Simulation summary

GW (G₀W₀@PBEsol) gives cubic BaZrO$_3$ (+3% biaxial strain in the (001) plane, other dimensions held) a theoretical E$_g$ of 4.40 eV. Experimentally, unstrained BaZrO3 (perovskite, Pm-3m) has a band gap of 5.0 eV (powder, optical spectroscopy).
PBE0 gives Ag$_3$AsSe$_3$ (space group R3c) a theoretical E$_g$ of 1.91 eV.